crystal, symmetry, case, experiment, theory, remark, computed bandgap energy [eV]
rutile titanium dioxide, P4_2/mnm, "ε_biax = +2.4% in the (001) plane, all other strains zero", "unstrained TiO2 (rutile, P42/mnm): band gap 3.0 eV (direct)", DFT-r2SCAN, -, 2.4
Mo2ZrHfN4, P-6m2, -, -, DFT-r2SCAN, -, 0.0
TlO4Cl, F-43m, +1.5% (001) biaxial strain, -, DFT (LDA), -, 4.3
Ga4PAs2Sb, Pm, "ε_biax = -3.6% in the (001) plane, all other strains zero", -, DFT-PBE, doubtful: the gap is so narrow that the bands may be crossed or inverted, 0.1
Sn4SSe2Te, Pmm2, +2% (001) biaxial strain, -, HSEsol, "doubtful: the step to a band edge, which was taken from another method's bands, may not hold here", 0.0
zinc blende indium arsenide, F-43m, -4.5% (001) biaxial strain, "unstrained InAs (zinc blende, F-43m): band gap 0.42 eV", DFT-HSE06, -, 0.5
hexagonal tungsten disilicide, P6_222, -, "WSi2 (hexagonal, P6222): band gap 0.4 eV (film, from temperature dependence of resistivity, resistivity versus temperature)", rSCAN, doubtful: so small a gap may close between the k-points, 0.1
γ-tin nitride, -, -, "band gap 1.55 eV (γ, spinel)", PBEsol+D3, -, 0.5
Nb2CSb, P6_3/mmc, constrained to the Nb2CAs lattice, -, AM05, -, 0.0
Ba2OTe, R-3m, +1.5% (11-20) biaxial strain, "Ba2OTe (P4/nmm): optical gap 2.93 eV (for light polarised perpendicular to c, at an unstated temperature, by optical absorption, on a thin flake of a single crystal)", DFT (LDA), -, 0.8
AlBN2, P-6m2, -, -, HSE06@PBE, -, 3.9
TiLa2PbO6, R-3, -, -, PBE+U, -, 2.3